{"compound": "HfIrSn", "space_group": "F-43m", "system": "(110) facet, 11.1 Å thin film", "method": "GGA-PBEsol", "surface energy per unit area [J m⁻²]": 1.70}
{"compound": "SrZn5", "space_group": "P6/mmm", "system": "In_Zn center (6-fold site), substitution level 1/30", "method": "WC", "remark": "doubtful: it includes the strain energy of another functional's geometry", "substitution energy E_sub [eV]": 0.36}
{"compound": "Sc3AlO6", "space_group": "R-3", "system": "S substituting for O (site 2 of 2), 1 in 24", "method": "r²SCAN", "calculated largest eigenvalue gap in the neighborhood of the Fermi level [eV]": 4.081, "calculated energy separation between the highest filled and lowest empty states [eV]": 4.081}
{"compound": "BeCdSSe", "space_group": "P3m1", "system": "(11-20) surface, 9.5 Å film", "method": "HSE", "surface energy per unit area [J m⁻²]": -0.05}
{"compound": "InGa4Al2As7", "space_group": "R3m", "system": "Sn_Al center (site 2 of 2), substitution level 1/8", "method": "mBEEF", "remark": "doubtful", "calculated largest eigenvalue gap in the neighborhood of the Fermi level [eV]": 0.238}
{"compound": "MoIr3", "space_group": "P63/mmc", "system": "Mn substituting for Mo, 1 in 6", "method": "PET-OMat-S (machine-learned potential)", "substitution energy E_sub [eV]": 0.57}
{"compound": "TiRuNiAl", "space_group": "F-43m", "system": "V_Ni^0 center, 32-atom supercell, elemental reference states", "method": "r²SCAN+rVV10", "defect formation enthalpy ΔHf [eV]": 1.46}
{"compound": "Ag25Ge2", "space_group": "Immm", "system": "near pair", "method": "DFT-LDA", "remark": "doubtful", "N(E) within ~0.4 eV of EF [states/eV per atom]": 0.243}
{"compound": "TiPdSi", "space_group": "Pnma", "experiment": "a = 6.324, b = 3.779, c = 7.394 Å (quoted from experiment, on the paper's own axes)", "method": "r²SCAN", "length of lattice vector a [Å]": 6.338, "cell length b [Å]": 3.771, "unit-cell edge length c [Å]": 7.394}
{"compound": "BeV2O6", "space_group": "C2", "system": "Be_i^0 center, simulation box of 36 atoms", "method": "GGA-PBEsol", "remark": "doubtful: differences from other cells or methods may come from unequal k-meshes, smearings or other settings", "largest single-site spin moment (m_max) [μ_B]": 0.593}
{"compound": "Ni2B", "space_group": "Pnma", "method": "PET-OMat-S (machine-learned potential)", "minimum optical phonon frequency ω_min at the Γ point (imaginary modes negative) [cm^-1]": 82.50}
{"compound": "Sc2Co2Si", "space_group": "C2/c", "system": "(010) facet, 10.0 Å thin film", "method": "r²SCAN", "average nearest-neighbour interatomic distance [Å]": 2.391, "vertical distance between the film's topmost and bottommost nuclei [Å]": 8.798, "separation of the closest pair of atoms [Å]": 2.250}
{"compound": "Y2Pt4Ge3Si", "space_group": "P-4m2", "system": "neutral H interstitial, 30-atom cell", "method": "HSEsol", "N(E) within ~0.4 eV of EF [states/eV per atom]": 0.302}
{"compound": "Pd2NiSn4", "space_group": "R-3m", "system": "Ga_Sn center (7-fold site), substitution level 1/16", "method": "GGA-PBEsol", "N(E) within ~0.4 eV of EF [states/eV per atom]": 0.372}
{"compound": "Mg2Al2Se5", "space_group": "P-3m1", "system": "Sn substituting for Al, 1 in 8", "method": "HSE06+D3(BJ)", "remark": "doubtful", "net μ_spin per cell [μ_B]": 0.500, "largest single-site spin moment (m_max) [μ_B]": 0.113}
{"compound": "TaIr", "space_group": "Pmma", "system": "Sb_Ta center (site 1 of 2), substitution level 1/12", "method": "GGA-PBEsol", "N(E) within ~0.4 eV of EF [states/eV per atom]": 0.731}
{"compound": "MnCoCdSi", "space_group": "P4mm", "method": "GGA-PBEsol", "net magnetization [μ_B/atom]": 0.62}
{"compound": "SrMg2Au4Al", "space_group": "R-3m", "system": "(10-10) facet, 5.2 Å thin film", "method": "HSE", "WF [eV]": 3.59}
{"compound": "Pb3SnS4", "space_group": "Amm2", "system": "As_S center (next to 3 Pb and 2 Sn), substitution level 1/12", "method": "HSE", "calculated largest eigenvalue gap in the neighborhood of the Fermi level [eV]": 0.884, "calculated energy separation between the highest filled and lowest empty states [eV]": 0.000}
{"compound": "Pd4Au3In2", "space_group": "C2/m", "method": "r²SCAN+rVV10", "remark": "doubtful: it includes the strain energy of another functional's geometry", "formation energy [eV atom⁻¹]": -0.39}
{"compound": "Y8PSe4S3", "space_group": "R-3m", "system": "Se_i^0 center, simulation box of 32 atoms", "method": "GGA-PBEsol", "N(E) within ~0.4 eV of EF [states/eV per atom]": 0.355}
{"compound": "Cs2Hg3Ge2S8", "space_group": "P-1", "system": "(110) surface, 8.0 Å film", "method": "DFT-LDA", "remark": "doubtful: it includes the strain energy of another functional's geometry", "surface energy per unit area [J m⁻²]": 0.33}
{"compound": "HfZrTaS6", "space_group": "P312", "method": "rVV10", "compression modulus [GPa]": 43}
{"compound": "In3Ga4AlAs8", "space_group": "Cm", "system": "In_i^0 center, 32-atom supercell, elemental reference states", "method": "PET-OMat-S+D3(BJ) (machine-learned potential)", "defect formation enthalpy ΔHf [eV]": 2.40}